Task: estimate the PBE+D3(BJ) result for hexagonal SiIn [P6_3mc, no. 186] (remark: doubtful: it includes the strain energy of another functional's geometry).
Answer: relative total energy (I-4m2 phase taken as zero) 131.8 meV/atom

Q: What does GFN1-xTB (tight binding) give for trigonal ZrSi4C5 [P3m1, no. 156]?
A: The m_e* is 1.76 m₀.

Task: estimate the DFT-PBEsol result for trigonal MgHg2PbS4 [P3m1, no. 156].
Answer: m_e* 0.12 m₀

Q: What does MACE-MPA-0+D3(BJ) (machine-learned potential) give for hexagonal Ti3Pt3GeSi2 [P-6, no. 174] (sheared by +1.12% between the [1-100] and [0001] axes)?
A: The elastic strain energy is 0.646 meV/atom and the τ_shear is 1.261 GPa.

Q: What does DFT (LDA) give for rhombohedral BiSbSe2Te [R3m, no. 160]?
A: The bulk modulus B_0 is 47 GPa.
As measured, BiSbSe2Te (alloy, R-3m) has a bulk modulus of 46.5 GPa (high-pressure X-ray diffraction).

Task: estimate the PBE0@PBE result for a nanosheet of In2SeS (uniaxially strained in-plane by +1%, normal to a shortest lattice vector).
Answer: calculated bandgap 3.19 eV

Q: What does MS2 give for a sheet of ZrSSe (on the lattice of SnSSe) (remark: doubtful)?
A: The EA is 5.16 eV.

Q: What does DFT (LDA) give for tetragonal W3MoO12 [P4/mmm, no. 123] (under 9 GPa pressure)?
A: The dilatation ΔV/V is -3.249 %.

Q: What does rev-vdW-DF2 give for trigonal Zn3In2S6 [P3m1, no. 156] (under uniaxial strain of +0.75% in the [1-100] direction)?
A: The mean atomic volume is 21.8 Å^3/atom.
In experiments on unstrained Zn3In2S6 (P3m1), the volume is 22.29 Å³/atom (diffraction).

Task: estimate the TPSS result for orthorhombic Si2CGe [Pmn2_1, no. 31].
Answer: DOS near E_F (about ±0.2 eV) 0.122 states/eV per atom

Q: What does DFT-PBE give for Au3NbSe4 [P-43m]?
A: The density is 7.226 g cm⁻³, the average nearest-neighbor distance is 2.554 Å, the lattice parameter a is 6.125 Å and the mean Au-site bond distance (CN = 4) is 2.611 Å.

Task: estimate the MACE-MPA-0+D3(BJ) (machine-learned potential) result for rhombohedral YSc3InN5 [R3m, no. 160].
Answer: C44 116.0 GPa